| Crystal | Symmetry | System | Method | Result | measured |
|---|---|---|---|---|---|
| MgHfH4 | P4/mmm | - | r²SCAN | density 6.69 g/cc; cohesive energy Ec 3.27 eV per atom; DOS(EF) 0.163 per eV per atom | - |
| BaSrTiO4 | I4mm | - | HSE | net spin moment 0.00 μ_B/atom | - |
| Th2Pd2Bi | P4/mbm | element: Pd | r²SCAN, with a core hole | site-averaged palladium 3d5/2 XPS binding energy calculated with a core hole 337.17 eV; span of 3d5/2 XPS binding energies over all palladium sites 0.00 eV | - |
| TmAu2 | I4/mmm | - | PBEsol, harmonic | mean force constant of Au (PBEsol) 84 N/m | - |
| DyMoO4 | I41/a | - | r²SCAN | average volume per atom 12.4 Å3/atom | - |
| BeWN2 | P63mc | - | DD-r²SCANH with spin-orbit coupling | smallest vertical gap relative to the band gap Eg, both from DD-r2SCANH 0.11 eV | - |
| La3Ni4Ga2 | C2/m | - | r²SCAN | net spin moment 0.00 μ_B/atom | - |
| Li5CuI3Br3 | P31m | - | r²SCAN+D4 | average volume per atom 27.7 Å3/atom | - |
| In2Se2S | R3m | - | r²SCAN | lightest principal electron mass 0.13 m_0; largest principal value of the conduction-band effective mass tensor 0.14 m_0; electron density-of-states effective mass 0.13 m_0; energy separation to the next conduction band at the CBM 2.29 eV; minimum energy separation to the next conduction band for states near the CBM 2.19 eV; smallest principal effective mass of holes 0.64 m_0 | - |
| SbNS2Cl6 | Immm | - | a symmetry test for polarity (on r²SCAN+rVV10's structure) | ideal polarisation reversal field 0.0 MV/cm | - |
| ordered SnPBr0.5Cl0.5 | P21 | - | r²SCAN+rVV10 | density 4.30 g/cc; cohesive energy Ec 3.28 eV per atom | - |
| orthorhombic zinc monoantimonide | - | - | r²SCAN | average volume per atom 24.4 Å3/atom | volume = 24.41 Å³/atom (diffraction) |
| CsCa(CO3)F | P-6m2 | - | r²SCAN | ΔHf -2.55 eV per atom | - |
| K2AcClF4 | P4/mmm | - | r²SCAN+rVV10 | average volume per atom 20.3 Å3/atom | - |
| lithium metagermanate | P61 | - | evGW0 | calculated bandgap energy 7.00 eV | Li2GeO3 (phase not stated): optical gap = 6.0 eV (approximate value, photoluminescence) |
| Re2Al3Ge | P4mm | - | anisotropic Eliashberg theory in PBEsol | Tc (aniso. Eliashberg) 11.5 K | - |
| ordered K2.5Li0.5Sb | P63/mmc | - | r²SCAN | ΔHf -0.57 eV per atom | - |
| zirconyl sulfate | Cmc21 | - | r²SCAN+D4 | average volume per atom 16.1 Å3/atom | - |
| HgAu2I4 | C222 | - | HSE | calculated bandgap energy 1.57 eV | - |
| Li2Si | R-3m | - | r²SCAN+rVV10 | ħω_p (largest principal component) 4.81 eV; plasma frequency spread Δωp (max − min) 2.35 eV | - |
| Sr2Pt4As3 | I-4m2 | - | r²SCAN | ΔHf -0.91 eV per atom | - |
| NaSCN | Pmn21 | - | r²SCAN | density 1.83 g/cc; E_hull (compound itself excluded from the hull) 72 meV atom⁻¹; cohesive energy Ec 4.54 eV per atom | NaSCN (Pnma): density = 1.73 g/cm³ |
| PtIn2 | Fm-3m | - | r²SCAN | electrical resistivity of a square nanowire 8 nm wide at 300 K (r2SCAN) 17.2 μΩ·cm | - |
| Rb3TaS4 | Pnma | - | r²SCAN+rVV10 | average volume per atom 31.5 Å3/atom | - |